DFT results

Within PET-OMat-S (machine-learned potential), the (010) surface plane of palladium platinum telluride (PdPtTe$_2$) (No. 11) (slab thickness = 4.0 Å) is found to have an E$_{surf}$ of 0.45 J/m^2.

Zr$_2$CS MAX phase (11-20) (slab thickness = 6.8 Å) was studied in r²SCAN+rVV10, where its calculated bandgap equals 0.00 eV. When bulk Zr2CS (211 MAX phase, hexagonal, P63/mmc) is measured, the band gap is 0 eV (metallic, no gap).

A sheet of VGe2As (R3m) (3 layers) was studied in LDA, where its calculated bandgap equals 0.00 eV.

fcc Ni was studied in PBEsol, where its density of states N(E) averaged over approximately E$_F$ ± 0.2 eV equals 1.648 states/eV per atom, its mean magnitude of the group velocity on the Fermi surface equals 2.845 10⁵ m/s, its spin polarization near E$_F$ equals -79.27 % and its highest spin moment of any atom equals 0.616 μ_B. Experimentally, it has an ordered moment of 0.6 μB (for Ni, reduced to saturation at 0 K).